Simulation summary

Calculations on the (11-20) surface of NaInSe2 in R-3m (4.0 Å film) with DFT (LDA) yield a calculated VBM–CBM gap of 2.20 eV.

Measurements on bulk CuInSSe (alloy, I-42d) find a band gap of 1.2 eV. Calculations on the (11-20) surface of CuInSSe in R3m (6.0 Å film) with DFT-PBE yield a calculated VBM–CBM gap of 0.41 eV.

Measurements on bulk Sb2SeTe2 (R-3m) find a band gap of 0.34 eV (296 K, optical transmission). Calculations on a sheet of Sb2SeTe2 in R3m (2 layers) with PBE+D3 yield a calculated VBM–CBM gap of 0.36 eV.

In the lab, bulk BiSbSe2Te (tetradymite solid solution, R-3m) shows a band gap of 0.3 eV (77 K, scanning tunneling spectroscopy). With SCAN, we obtain for a sheet of BiSbSe2Te in R3m (2 layers) a calculated VBM–CBM gap of 0.66 eV.

In experiments on bulk ZnS (2H, P63mc), the band gap is 3.91 eV (2 K, gap at Gamma). With DFT-HSE06, we obtain for wurtzite zinc sulfide (10-10) (6.5 Å film) a calculated VBM–CBM gap of 3.68 eV.

When Ti2O3 (R-3c) is measured, the band gap is 0.1 eV (α, approximate value). With PW91, we obtain for α-titanium(III) oxide a calculated VBM–CBM gap of 0.00 eV.

In the lab, CrSiTe3 (R-3) shows a band gap of 0.4 eV (layered rhombohedral R-3, single crystal, 300 K, UV-visible absorption). With vdW-DF-cx, we obtain for chromium silicon telluride in R-3 a calculated VBM–CBM gap of 0.40 eV.

As measured, bulk Ni3Sn4 (C2/m) has a band gap of 0 eV (metallic, no gap). With DFT-PBE, we obtain for Ni<sub>3</sub>Sn<sub>4</sub> (110) in C2/m (3.9 Å film) a calculated VBM–CBM gap of 0.00 eV.

With DFT-PBEsol, we obtain for PtCu<sub>2</sub>Al<sub>2</sub> (001) in C2/m (17.8 Å film) a calculated VBM–CBM gap of 0.00 eV.

Measurements on bulk VC (NaCl type, Fm-3m) find a band gap of 0 eV (a metal, no gap). With DFT (LDA), we obtain for rock salt vanadium carbide (001) (6.2 Å film) a calculated VBM–CBM gap of 0.00 eV.

With B3LYP, we obtain for CsRbCl<sub>2</sub> in P4/mmm a calculated VBM–CBM gap of 6.76 eV.

With WC, we obtain for K<sub>4</sub>HgAs<sub>2</sub> in R-3m a calculated VBM–CBM gap of 0.76 eV.

Experimentally, bulk Si3N4 (amorphous) has a band gap of 5.0 eV (298 K). Calculations on beta-silicon nitride (0001) in P6<sub>3</sub>/m (4.4 Å film) with PBE+D3 yield a calculated VBM–CBM gap of 1.16 eV.

Calculations on a (10-10)-oriented film of iron monosilicide (about 7 Å thick, with Ge for the outermost Si) with DFT (LDA) yield a calculated VBM–CBM gap of 0.00 eV.

Calculations on thortveitite-type Mg2As2O7 in C2/m with AM05 yield a calculated VBM–CBM gap of 3.01 eV.

Experiment gives bulk SrSi2 (P4132) a band gap of 0.04 eV (infrared optical conductivity). With optB88-vdW, we obtain for β-strontium disilicide (100) (4.4 Å film) a calculated VBM–CBM gap of 0.00 eV.

As measured, WSSe (P3m1) has an optical gap of 1.89 eV (film, 1 layer, 4 K, reflectance contrast and photoluminescence). Calculations on an isolated sheet of 2H-WSSe in P6<sub>3</sub>mc (3 layers) with r2SCAN+D3(BJ) yield a calculated VBM–CBM gap of 0.44 eV.

With PW91, we obtain for the (010) surface of Cd3SSeTe in Imm2 (4.4 Å film) a calculated VBM–CBM gap of 1.69 eV.

Measurements on HgSe (F-43m) find a band gap of 0.0 eV (zero-gap material). Calculations on tiemannite (mercury selenide) with HSE06+D3(BJ) yield a calculated VBM–CBM gap of 0.00 eV.

Experiment gives NbOI2 (C2) an optical gap of 1.74 eV (nanostructure, 100 nm, optical absorption). Calculations on niobium oxide diiodide in C2 with HSE06@PBE yield a calculated VBM–CBM gap of 1.56 eV.

With HSE06@PBE, we obtain for the (11-20) surface of Y3C2Br in P-3m1 (7.2 Å film) a calculated VBM–CBM gap of 1.09 eV.

Calculations on the (110) surface of Pb7S6Se in C2/m (8.3 Å film) with DFT (LDA) yield a calculated VBM–CBM gap of 1.07 eV.

With rSCAN, we obtain for AlIn<sub>3</sub>Sb<sub>4</sub> in P-43m a calculated VBM–CBM gap of 0.58 eV.

Calculations on Sn<sub>2</sub>Si<sub>3</sub>C<sub>5</sub> in P3m1 with DFT-PBEsol yield a calculated VBM–CBM gap of 0.68 eV.

With DFT-PBEsol, we obtain for BaSrZr<sub>2</sub>O<sub>6</sub> in P4/mmm a calculated VBM–CBM gap of 3.06 eV.

With HSE03, we obtain for an isolated sheet of beta-hafnium nitride iodide (1 layer) a calculated VBM–CBM gap of 1.59 eV.

With DFT-PBEsol, we obtain for Li<sub>2</sub>BiNbO<sub>6</sub> in C2/m a calculated VBM–CBM gap of 1.79 eV.

With DFT-PBE, we obtain for AlB<sub>2</sub>N<sub>3</sub> (100) in Imm2 (5.5 Å film) a calculated VBM–CBM gap of 2.64 eV.

Calculations on RbAuI<sub>2</sub>Br in P-1 with PW91 yield a calculated VBM–CBM gap of 0.27 eV.

With DFT-PBE, we obtain for MoSiC<sub>2</sub> (11-20) in R3m (9.3 Å film) a calculated VBM–CBM gap of 0.00 eV.

Calculations on CdZnS<sub>2</sub> (11-20) in P3m1 (5.9 Å film) with DFT-PBEsol yield a calculated VBM–CBM gap of 2.28 eV.

Calculations on Y<sub>5</sub>In<sub>3</sub>O<sub>12</sub> in P1 with r2SCAN+D3(BJ) yield a calculated VBM–CBM gap of 3.83 eV.